scandium niobate (#65)
functional: SCAN
calculated smallest direct gap: 2.658 eV
experiment: ScNbO4 (P2/c): optical gap = 4.8 eV (from a fit with excitons, not a Tauc plot, at room temperature, by diffuse reflectance, on a powder)

Al5GaN6 (#156)
functional: DFT-HSE06
calculated smallest direct gap: 4.850 eV

ordered ScIn0.5Ga0.5Se3 (#146), +2% biaxial strain parallel to (0001)
functional: DFT-HSE06
calculated smallest direct gap: 1.514 eV

KLiTe (P4/nmm), -1% biaxial strain in the (001) plane
functional: DFT-PBEsol
calculated smallest direct gap: 2.500 eV